We ran DFT (r2SCAN) on KRbSn2O3 (No. 166) and found that its mean atomic volume is 22.4 Å^3/atom. We ran WC on P substituting for Se in rock-salt PbSe (Fm-3m) (1 in 16) (remark: doubtful: it includes the strain energy of another functional's geometry) and found that its substitutional energy is 1.92 eV. We ran DFT (LDA) on an ultrathin sheet of WMoSe4 (No. 12) (2 layers) and found that its ionization potential is 5.34 eV. We ran DFT (PBE) on Al substituting for Cd in Cd4SnSiO8 (F-43m) (12.5% Al) and found that its cell parameter a is 8.990 Å, its average bond length at the dopant site (6 nearest neighbors) is 2.011 Å and its ΔV/V (per-atom volumes) is -3.152 %. We ran hybrid DFT (HSE06) on Pb2GeSi9C12 (No. 156) (remark: doubtful: it includes the strain energy of another functional's geometry) and found that its excess enthalpy over a mechanical mixture of P-43m PbSi3C4 and P-43m GeSi3C4 is 6.366 meV per atom. When NaLiTi2O4 (No. 12) is calculated with MACE-MPA-0 (machine-learned potential) (remark: without LO-TO splitting), the highest Γ-point phonon frequency is 558 cm-1. When a neutral Ga vacancy in GaAl3O6 (R3) (40-atom cell) is calculated with DFT (r2SCAN), the total magnetization of the cell is 3 μ_B and the maximum local spin moment is 0.502 μ_B. We ran DFT (PBEsol) on the (11-20) face of NaSnS2 (No. 166) (3.8 Å film) and found that its average DOS within approximately ±0.2 eV of the Fermi level is 0.657 states/eV per atom. When the (11-20) face of Al3Sb2As (No. 156) (6.4 Å film) is calculated with HSE06@PBE, the E_vac − E_CBM is 4.69 eV. We ran GLLB-SC on As4P3Br3 (No. 8) and found that its electron effective mass m* is 0.29 mₑ. We ran DFT (PBE) on substitutional Zn on the Al site (site 2 of 2) in Li9Al4 (No. 2) (1 in 8) and found that its substitutional energy is 0.12 eV. We ran HSE06@PBE on the (010) surface of InGaS3 (Cm) (5.7 Å film) and found that its computed bandgap is 2.33 eV. When bulk InGaS3 (P61) is measured, the band gap is 2.73 eV (imaging spectroscopic ellipsometry). We ran r2SCAN+rVV10 on Si3C (No. 156) and found that its average DOS within approximately ±0.4 eV of the Fermi level is 0.171 states/eV per atom. We ran MACE-MPA-0 (machine-learned potential) on the (010) surface of CoNiGeSi (Pmc21) (5.9 Å film) and found that its specific surface energy is 1.93 J m-2. When GaVC2 (No. 160) is calculated with DFT (PBEsol) (remark: doubtful), the cell parameter a is 3.287 Å and the unit-cell parameter c is 15.52 Å. We ran optB88-vdW on a sheet of IrAsI (P3m1) (3 layers) (remark: doubtful) and found that its work function φ is 4.45 eV. When Rb2CO3 (P63/mcm) is calculated with revPBE, the computed bandgap is 4.17 eV. We ran PW91 on the (001) face of NaCl-type strontium sulphide (17.9 Å film) (remark: doubtful: it includes the strain energy of another functional's geometry) and found that its specific surface energy is 0.37 J m-2. We ran DFT (r2SCAN) on a neutral Sb vacancy in pyrite-type PtSb2 (Pa-3) (24-atom cell, Sb-rich) and found that its E_form is 2.72 eV. We ran DFT (PBEsol) on a neutral Ga vacancy (next to 1 As and 3 P) in Ga2PAs (R3m) (32-atom cell, from the pure elements) and found that its E_form is 3.74 eV. We ran DFT (PBEsol) on AuAlAsBr (Cc) and found that its cell parameter a is 9.511 Å, its length of lattice vector b is 9.120 Å, its unit-cell parameter c is 6.441 Å, its density is 5.651 g/cm^3, its ⟨dNN⟩ is 2.445 Å and its angle β between the conventional lattice vectors a and c is 127.2 °. We ran DFT (PBEsol) on Li8HfO6 (No. 148) and found that its cell parameter a is 5.441 Å and its unit-cell parameter c is 15.33 Å. When Sc4CN3 (No. 221) is calculated with DFT (PBE), the mean atomic volume is 11.8 Å^3/atom. When substitutional H on the C site in Si4GeC3 (No. 215) (16.7% H) is calculated with PW91, the average DOS within approximately ±0.4 eV of the Fermi level is 0.123 states/eV per atom. We ran rev-vdW-DF2 on substitutional I on the Te site (3-fold site) in rhombohedral antimony(III) telluride (1 in 21) (remark: doubtful) and found that its substitutional energy is -0.26 eV. When manganosite (manganese monoxide) is calculated with MACE-MPA-0 (machine-learned potential) (remark: not the ground state), the mean atomic volume is 11.7 Å^3/atom. Experiment gives it a volume of 10.98 Å³/atom (diffraction). We ran DFT (PBEsol) on Hf4Nb2C3N3 (Pm) and found that its average DOS within approximately ±0.4 eV of the Fermi level is 0.253 states/eV per atom. When CsRbCu2O4 (No. 38) is calculated with DFT (PBEsol) (remark: doubtful), the hole effective mass (harmonic mean over directions) is 2.302 mₑ. When the (001) face of MoAl12 (No. 204) (11.3 Å film) is calculated with DFT (PBE) (remark: doubtful: it includes the strain energy of another functional's geometry), the specific surface energy is 1.18 J m-2. We ran WC on PbTaSi2C2Ge2 (No. 3) (remark: doubtful: the average over energy may be far from the value at the Fermi level itself, and can even change the other way) and found that its average DOS within approximately ±0.4 eV of the Fermi level is 0.337 states/eV per atom. We ran DFT (PBE) on Ba6SiGeI4 (No. 43) and found that its cell parameter a is 10.22 Å, its length of lattice vector b is 14.26 Å, its unit-cell parameter c is 29.88 Å, its density is 4.371 g/cm^3, its ⟨dNN⟩ is 3.391 Å and its smallest interatomic separation is 3.269 Å. We ran rev-vdW-DF2 on an ultrathin sheet of Sn2MgO3 (No. 67) (1 layer) and found that its ionization potential is 4.97 eV.